Calculated properties

C₆H₁₈BGaO (#14), at a pressure of 0.5 GPa by r2SCAN+D3(BJ) => V/N 8.0 Å3/atom [expt.: C6H18BGaO (P21/c) at ambient pressure: volume = 9.26 Å³/atom (190 K, diffraction)]